According to DFT (PBEsol), CuZnH3 (Pm-3m) has a volume per atom of 8.3 Å³ per atom. According to HSE06 hybrid DFT, NbCl5 (I4/m) has a calculated energy band gap of 2.73 eV. Experiment gives NbCl5 (C2/m) a band gap of 2.7 eV. At the r2SCAN meta-GGA level, MgNi2Ga (Fm-3m) shows a mean density of states in a window of roughly ±0.2 eV centred on EF of 0.591 states/eV per atom, a mean Fermi velocity ⟨vF⟩ of 5.415 10⁵ m/s, an arithmetic mean of the Voigt and Reuss shear moduli of 45.74 GPa, an E_Hill of 123.6 GPa, an elastic constant C11 of 156.7 GPa and an elastic constant C12 of 129.8 GPa. According to DFT (PBE), Ba2PbSnO6 (Fm-3m) has a minimum optical phonon frequency ω_min at the Γ point (imaginary modes negative) of -126.6 cm^-1. According to DFT (PBEsol), Pb2ZrTiO6 (P4mm) (-3% [110] uniaxial strain, lateral dimensions fixed) has a minimum optical phonon frequency ω_min at the Γ point (imaginary modes negative) of 38.75 cm^-1, an average ε∞ of 6.841 and a mean long-wavelength refractive index of 2.616. When PbZr0.5Ti0.5O3 (alloy, P4mm) is measured, the refractive index is 2.54 (film, ellipsometry at 633 nm). When PbZr0.5Ti0.5O3 (perovskite, P4mm) is measured, the electronic permittivity is 5.64 (film, spectroscopic ellipsometry). At the PBE+U level, GdNi7Au2Ag2 (R-3m) shows a maximum local spin moment of 6.910 μB. According to optB88-vdW, BN (P63/mmc) (+3.6% biaxial strain in the (0001) plane) has a CBM effective mass of 0.49 m₀. According to HSE06 hybrid DFT, Mn2TiSnO6 (R3) has a magnetic moment of 0.00 μ_B/atom. At the DFT-LDA level, SnPtS4 (P-3m1) (ε_biax = +2% in the (0001) plane, all other strains zero) shows a calculated energy band gap of 0.35 eV. According to PBE0@PBE, ordered W0.75Mo0.25Se3 (P4) (at 2 gigapascals) has a calculated energy band gap of 1.37 eV. At the DFT-LDA level, ordered LiCl0.5Br0.5 (P3m1) shows a calculated minimum direct band gap of 5.013 eV. According to HSE06@PBE, a 2D sheet of Hg3AsSe4I has a calculated minimum direct band gap of 2.724 eV. According to DFT (PBEsol), Nb2CrN3 (P-6m2) has a magnetic moment of 0.21 μ_B/atom. According to MACE-MPA-0 (machine-learned potential), Ba2NiWO6 (Fm-3m) has an arithmetic mean of the Voigt and Reuss shear moduli of 66.62 GPa, an E_Hill of 169.7 GPa, an elastic constant C11 of 190.2 GPa, an elastic constant C12 of 92.65 GPa, an elastic constant C44 of 82.08 GPa and a Poisson's ratio (Voigt–Reuss–Hill average) of 0.274. According to PET-OMat-S (machine-learned potential), B4NAsSb2 (R3m) has a volume per atom of 14.4 Å³ per atom. At the r2SCAN meta-GGA level, Sc2Ru3Ni3C2 (P-4m2) (-1% biaxial strain in the (001) plane) shows a volume per atom of 12.2 Å³ per atom. At the PW91 level, Mg4TeSeS2 (Cm) shows a CBM effective mass of 0.24 m₀. At the PBE+D3(BJ) level, TiS2 (P-3m1) ((0001) biaxial strain, ε = +3%) (remark: without LO-TO splitting) shows an ω_max(Γ) of 354 cm^-1. At the SevenNet-0 (machine-learned potential) level, TaV2MoSe6 (R3) (ε_biax = +2.25% in the (0001) plane, all other strains zero) shows a strain-induced change in total energy of 8.331 meV atom⁻¹ and a mean in-plane stress σ∥ (positive = tensile) of 2.666 GPa. At the rev-vdW-DF2 level, MoVS4 (P-6m2) (uniaxially strained by -1% along [1-100]) shows a mean ε_trans of 0.207 %. At the PBE+D3(BJ) level, TiMo3Se4Te4 (P3m1) ((0001) biaxial strain, ε = -2%) shows a strain along the (0001) plane normal of 0.920 %. At the rVV10 level, InGaSe2 (R3m) (at 6 GPa) shows a volume per atom of 24.5 Å³ per atom. At the PET-OMat-S+D3(BJ) (machine-learned potential) level, zinc-blende AlP (F-43m) (on the lattice of GaP) shows an aggregate compressional wave velocity VP of 8.005 km/s, a S-wave velocity of the polycrystalline material of 4.463 km/s and a Debye temperature from elastic constants of 543.4 K. Experimentally, unstrained AlP (F-43m) has a Debye temperature of 687 K (300 K). According to DFT-LDA, HfCo2Si2 (I4/mmm) (remark: doubtful: it includes the strain energy of another functional's geometry) has an enthalpy of formation of -0.84 eV/atom. At the PBE+D3(BJ) level, Td-WTe2 (under +2.25% shear between [010] and [100]) shows a calculated energy band gap of 0.00 eV. Experimentally, WTe2 (1T' monolayer, Pmn21) has a band gap of 0.06 eV (monolayer, film, doped, ARPES). At the MACE-MPA-0 (machine-learned potential) level, Ag2InGaO4 (P2/m) shows an enthalpy of formation of -1.25 eV/atom. According to DFT (PBE), body-centered cubic Ag has a mean density of states in a window of roughly ±0.2 eV centred on EF of 0.288 states/eV per atom, a mean Fermi velocity ⟨vF⟩ of 13.71 10⁵ m/s, an elastic constant C11 of 84.41 GPa, an elastic constant C12 of 93.36 GPa and an elastic constant C44 of 53.99 GPa. At the rigid-ion Morse (force field) level, Mg2TiGeO6 (R3) shows an elastic constant C44 of 59.90 GPa, a Poisson's ratio (Voigt–Reuss–Hill average) of 0.292, an aggregate compressional wave velocity VP of 8.191 km/s, a S-wave velocity of the polycrystalline material of 4.437 km/s and a Debye temperature from elastic constants of 678.8 K. According to DFT (PBE), ordered Ge0.5Si0.5O2 (Cm) (Cm site ordering, fraction of unlike pairs = 50%) has a theoretical density of 2.377 g/cc, an average distance from each atom to its closest neighbor of 1.682 Å, a cell length a of 9.936 Å, a b-axis lattice constant of 10.53 Å, a lattice constant c of 9.926 Å and an interaxial angle β in the conventional cell of 117.6 deg. According to B3LYP, AlNbO4 (P-4m2) has a calculated energy band gap of 3.81 eV. According to r2SCAN meta-GGA, BiOF (Pbcm) has a structural energy difference relative to the P4/nmm form of -2.07 meV atom⁻¹. According to PW91, A15 Mo3Si (Pm-3n) has an arithmetic mean of the Voigt and Reuss shear moduli of 126.1 GPa, an E_Hill of 323.9 GPa, an elastic constant C11 of 465.4 GPa, an elastic constant C12 of 142.6 GPa, an elastic constant C44 of 106.8 GPa and a Poisson's ratio (Voigt–Reuss–Hill average) of 0.284. In the lab, it shows a Young's modulus of 304.11 GPa, a C11 of 505 GPa (single crystal, nanoindentation) and a C44 of 130 GPa (single crystal, nanoindentation).